GGA-PBEsol predicts that GeO2 (C2221) has a V/N of 16.4 Å^3/atom. Experimentally, GeO2 (P42/mnm) has a volume of 9.26 Å³/atom (diffraction).